Calculated properties

formula  space group  case  theory  result  experiment
β-tungsten monoboride  -  +1.6% uniaxial strain along [010], other dimensions held  BEEF-vdW  D(E) averaged from about 0.2 eV below to about 0.2 eV above EF 0.432 states/eV per atom; mean carrier speed at the Fermi energy 6.235 10⁵ m/s; strain-induced change in total energy 4.036 meV atom⁻¹; uniaxial stress (tension positive) 7.472 GPa  -
CuPdNi2Al2  Amm2, #38  -  PBEsol  D(E) averaged from about 0.2 eV below to about 0.2 eV above EF 0.461 states/eV per atom  -
CuPtNi2Al2  Amm2, #38  -  LDA  D(E) averaged from about 0.2 eV below to about 0.2 eV above EF 0.435 states/eV per atom  -
HfWNbC3  P3m1  -  mBEEF  D(E) averaged from about 0.2 eV below to about 0.2 eV above EF 0.333 states/eV per atom  -
NiPt  Pmma  -  PBEsol+SOC  D(E) averaged from about 0.2 eV below to about 0.2 eV above EF 1.690 states/eV per atom; highest spin moment of any atom 0.647 μB; maximum on-site orbital magnetic moment (absolute value) 0.089 μB  Ni0.5Pt0.5 (alloy, Fm-3m): ordered moment = 0.28 μB (for Ni, magnetic diffuse neutron scattering)
WMoGeSi3  P4mm  -  LAK  D(E) averaged from about 0.2 eV below to about 0.2 eV above EF 0.069 states/eV per atom  -
VNi  P4/mmm, #123  +1% uniaxial strain along [001]  HSE06  D(E) averaged from about 0.2 eV below to about 0.2 eV above EF 0.506 states/eV per atom; mean carrier speed at the Fermi energy 6.270 10⁵ m/s  -
TiNb5NiPt  Pmm2  -0.75% biaxial strain in the (100) plane  HISS+SOC  D(E) averaged from about 0.2 eV below to about 0.2 eV above EF 0.521 states/eV per atom  -